- CoMo4Nb [F-43m], in the unit cell of NbFe4Co: LDA calculated E_gap 0.00 eV
- Mo3S8Ta [Imm2]: HSE06+D3(BJ) calculated E_gap 0.00 eV
- AgBr (silver bromide) [P6_3mc], under 3 GPa: HSE06 calculated E_gap 2.14 eV [observed: AgBr (rock-salt, Fm-3m) at ambient pressure: band gap 2.7 eV]
- Ga4Rh2Sc [R-3m]: optPBE-vdW calculated E_gap 0.00 eV
- Al5Y4Zn [Amm2], uniaxial strain ε = -0.5% along [100]: r2SCAN calculated E_gap 0.00 eV
- Ag4Pd2Ti [C2/m], uniaxial strain ε = +0.5% along [010]: BLYP calculated E_gap 0.00 eV
- Ba2HO3V [Immm], under 12 GPa: PBEsol+DMFT calculated E_gap 0.42 eV
- CuInSn6 [R-3], -3.6% uniaxial strain along [1-100], other dimensions held: PBEsol calculated E_gap 0.00 eV
- CuAu-I-type MnPt, (100) biaxial strain, ε = +2%: HSE06 calculated E_gap 0.00 eV [observed: unstrained MnPt (P4/mmm): band gap 0 eV (metallic, no gap)]
- MoN [P63/mmc], +2.4% uniaxial strain along [1-100]: HSE06 calculated E_gap 0.00 eV [observed: unstrained MoN (hexagonal, ordered, P63mc): band gap 0 eV (a metal, no gap)]
- BeHgMgS3 [P3m1]: PBEsol calculated E_gap 1.25 eV
- BaCu2Se2 [Pnma], +2.4% biaxial strain in the (001) plane: SCAN calculated E_gap 0.88 eV [observed: unstrained BaCu2Se2 (Pnma): band gap 1.63 eV (diffuse reflectance)]
- B4InPSb4 [I-4]: PBEsol+SOC calculated E_gap 0.57 eV
- BePb3S2Se2 [R3m]: HSE06 calculated E_gap 1.45 eV
- Se8VW3 [P-6m2], (10-10) biaxial strain, ε = +1.6%: rev-vdW-DF2 calculated E_gap 0.00 eV
- HgCr2O4 (mercury chromite) [I4_1/amd], (100) biaxial strain, ε = -3%: HISS calculated E_gap 3.63 eV
- MgPt6Ta [P4/mmm]: HSE06 calculated E_gap 0.00 eV
- Ir2MgTa [Fm-3m]: HSE06 calculated E_gap 0.00 eV
- ordered Ga0.5Al0.5Se [I4/mcm], (001) biaxial strain, ε = +1%: HSE06 calculated E_gap 0.63 eV
- Mn2CoSi3 [Cmmm], +4.5% uniaxial strain along [100]: PBEsol calculated E_gap 0.00 eV
- C2H14F4O5SeZr [P-1]: LDA calculated E_gap 4.47 eV
- Br3HSi [P6_3], under 2 GPa: DD-r²SCANH+SOC calculated E_gap 7.23 eV
- Cs3GaO6Tl2 [C2/m]: HSE06 calculated E_gap 2.40 eV
- SSeSi [Pbcm], Pbcm configuration, 33% heteroatomic pairs: r²SCAN+D3(BJ) calculated E_gap 2.56 eV
- CGaTi2 MAX phase [P6_3/mmc], (11-20) biaxial strain, ε = -3%: r2SCAN calculated E_gap 0.00 eV
- ZrTe2 [R-3m]: vdW-DF-C09 calculated E_gap 0.00 eV
- SOCl2 [P21/c], at 4 GPa: HSE06+D3 calculated E_gap 4.87 eV
- LaV2 [P6/mmm]: HSE06 (remark: not the ground state; doubtful: it relaxed to a cell whose proportions differ from the given one's by over 8%) calculated E_gap 0.00 eV
- La3Ru2Ge3 [C2/m], -1% biaxial strain in the (010) plane: HSE06 calculated E_gap 0.00 eV
- GaH5Na2 [P4/mmm], in the unit cell of Na2AlH5: r2SCAN calculated E_gap 0.85 eV
- Pd3Pt3Zn2 [Pmmm]: HSE06 calculated E_gap 0.00 eV
- H3Se2 [P1], under 3 GPa: LDA calculated E_gap 1.05 eV